DFT results

Cs2InSb (space group Amm2) | PBEsol | shear modulus (Hill average): 4.79 GPa | Young's modulus (Hill average): 12.79 GPa | Poisson's ratio (Hill average): 0.335 | longitudinal speed of sound in a polycrystal: 2.083 km/s | transverse speed of sound in a polycrystal: 1.037 km/s
hexagonal La2O3 (space group P-3m1), +1.5% uniaxial strain along [1-100] | r2SCAN | energy relative to the unstrained cell: 0.973 meV/atom | uniaxial stress, positive in tension: 1.251 GPa
Ti3AgN2 (space group P63/mmc) | MACE-MPA-0 (machine-learned potential) | lowest optical phonon at the zone centre (negative if imaginary): 40.55 cm⁻¹
Pt7Ni (space group Fm-3m), -1% biaxial strain in the (001) plane | r2SCAN (remark: doubtful: the differences between the cells may be largely numerical noise or rounding; without LO-TO splitting) | highest zone-center phonon frequency: 210 cm⁻¹
Ta4Mo (space group R-3m) | SevenNet-l3i5 (machine-learned potential) | formation energy: -0.1 eV per atom
RbZn2BO3Br2 (space group R32) | r2SCAN (remark: without LO-TO splitting) | highest zone-center phonon frequency: 1258 cm⁻¹
Zr2SiSb3 (space group P-4m2) | r2SCAN | resistivity from phonons at 300 K (in the basal plane): 20.43 μΩ cm | resistivity from phonons at 300 K (along c): 118.7 μΩ cm | electron-phonon coupling constant λ: 0.290 | electrons' mean free path at 300 K: 10.40 nm
ordered PbSe0.5Te0.5 (space group C2/m) | DD-PBE0 | calculated band gap: 0.7 eV [experiment: PbSe0.5Te0.5 (alloy, Fm-3m): band gap 0.3 eV (300 K, optical gap)]
Sc3Si (space group P63/mmc) | LDA (remark: doubtful: it includes the strain energy of another functional's geometry) | formation energy: -0.4 eV per atom
Mn2RuGa3 (space group P4/mmm) | PET-OMat-S (machine-learned potential) (remark: doubtful: it relaxed to a cell whose proportions differ from the given one's by over 8%) | volume: 14 Å³ per atom
HgBe4S2Te3 (space group R3m) | HSE06 | calculated band gap: 0.5 eV
zinc telluride (space group R3m) | r2SCAN | lowest optical phonon at the zone centre (negative if imaginary): 35.62 cm⁻¹ | mean electronic relative permittivity: 7.749 | long-wavelength refractive index (mean over directions): 2.784 [experiment: ZnTe (F-43m): refractive index 3.1 (300 K, near the band gap, on its long-wavelength side); ZnTe (zincblende, F-43m): electronic permittivity 7.3]